ordered Ba0.25Ca0.75O (space group Cmmm, #65)
functional: PBEsol
formation energy: -2.86 eV/atom

Si3Ge5O16 (space group P1), at 3 GPa
functional: PBEsol
remark: doubtful
hole mass (harmonic mean over directions): 3.900 m_e

Hf2O3 (space group C2/m, #12)
functional: r2SCAN
formation energy: -3.03 eV/atom

Co4N (space group Pm-3m)
functional: revTPSS
density of states within about 0.2 eV of the Fermi level: 1.205 states/eV per atom
spin polarisation near the Fermi level: -79.80 %
largest spin moment on one atom: 1.976 μB
measured: Co4N (Pm-3m): ordered moment = 1.48 μB (film, for Co, 300 K, XMCD)

As2Cr3O2Pb2 (space group I-4m2, #119), -1% biaxial strain in the (001) plane
functional: PBEsol
density of states within about 0.2 eV of the Fermi level: 0.605 states/eV per atom
spin polarisation near the Fermi level: 53.38 %
largest spin moment on one atom: 2.663 μB
energy relative to the unstrained cell: 0.768 meV/atom
mean in-plane stress, positive in tension: -0.686 GPa

Nb3Si2Sn2V (space group P-6m2, #187)
functional: r2SCAN
volume: 18.5 Å³/atom

C17H22O5S (space group P1), at 3 GPa
functional: MGGAC
remark: doubtful
hole mass (harmonic mean over directions): 4.014 m_e

TiAu2 (space group P6/mmm)
functional: OFR2
formation energy: -0.34 eV/atom

AlNi8 (space group I4/mmm, #139)
functional: HISS
remark: doubtful
volume: 11.5 Å³/atom

ordered SnHgSe0.5Te1.5 (space group I4/mmm, #139)
functional: PET-OMAD-S (machine-learned potential)
volume: 27.7 Å³/atom

CaIrO3-type Fe2O3
functional: PET-OMat-S (machine-learned potential)
volume: 9.9 Å³/atom
measured: Fe2O3 (R-3c): volume = 10.09 Å³/atom (diffraction)

ordered Hg0.5Cd0.5S0.5Te0.5 (space group R3m, #160), +2% biaxial strain in the (0001) plane
functional: r2SCAN
strain normal to the (0001) plane: -1.601 %

Ag5Cu3 (space group I4mm, #107)
functional: r2SCAN+D3(BJ)-ATM
density of states within about 0.2 eV of the Fermi level: 0.246 states/eV per atom

Pt4S3Se7Sn (space group P3m1, #156)
functional: GFN1-xTB (tight binding)
calculated band gap: 0.00 eV

CuGa2PtSr (space group P4/nmm, #129)
functional: PBEsol
calculated band gap: 0.00 eV

CsLaSeTe (space group R3m, #160), on the lattice of CsLaSTe
functional: HSE06
calculated smallest direct gap: 2.740 eV